Simulation summary

Experiment gives SiO2 (amorphous) a mean surface energy of 0.26 J/m² (296 K, total surface energy, anhydrous, heat of solution). With PBE+D4, we obtain for a (001) slab of rutile-type SiO2 (6.7 Å thick) a surface energy of 3.23 J/m2.

With SevenNet-l3i5 (machine-learned potential), we obtain for Si6SnC5 [No. 157] a bulk modulus of 114 GPa.

With r²SCAN+rVV10, we obtain for a (110) slab of W2Mo [No. 12] (9.0 Å thick) a density of states within about 0.2 eV of the Fermi level of 0.709 states/eV per atom.

With LAK, we obtain for a Lu(Sr) center in SrCu2O2 [No. 70] (substituted fraction x = 1/6) (remark: doubtful) a net spin moment of the cell of 0.336 μB and a largest spin moment on one atom of 0.012 μB.

Experimentally, PbSe (Fm-3m) has an electron affinity of 4.2 eV. Calculations on a (110) slab of B1 PbSe (11.0 Å thick) with r2SCAN meta-GGA yield an electron affinity of 4.25 eV.

With DFT (PBE), we obtain for the (001) surface of orthorhombic SrSnO3 [Pnma] (11.6 Å film) a mean distance to the nearest neighbour of 2.146 Å, a distance between the film's outermost nuclei of 10.70 Å and a shortest distance between two atoms of 1.970 Å.

In the lab, ZrC (Fm-3m) shows a volume of 12.98 Å³/atom (298 K, diffraction). Calculations on ZrC [No. 194] with MACE-MPA-0 (machine-learned potential) yield a volume of 13.0 Å³/atom.

Calculations on a (11-20) slab of ordered Cd0.2Zn0.8Se [No. 160] (4.0 Å thick) with SCAN yield an ionization energy of 6.02 eV.

In experiments on Al0.75Ga0.25N (alloy, wurtzite, P63mc), the band gap is 5.25 eV (film, 300 K, deep-UV photoluminescence). With GW (G₀W₀@PBEsol), we obtain for ordered Al0.75Ga0.25N [No. 221] a calculated band gap of 3.39 eV.

Calculations on a neutral Se vacancy in OsSe2 [Pa-3] (24-atom cell) with r2SCAN meta-GGA yield a density of states within about 0.4 eV of the Fermi level of 0.182 states/eV per atom.

In the lab, the (110) surface of GaAs (F-43m) shows an electron affinity of 4.07 eV (single crystal, (110) face, photoelectric threshold minus gap). With DFT (PBE), we obtain for a (110) slab of GaAs (12.2 Å thick) an electron affinity of 4.04 eV.

Calculations on SnSiGeN4 [No. 6] with r²SCAN+SOC yield a volume of 12.9 Å³/atom.